DFT results

L12 Ni3Fe [Pm-3m] by r²SCAN -> total magnetic moment per atom 1.32 μB/atom; vs expt.: saturation moment per atom 1.183 μB (magnetic induction)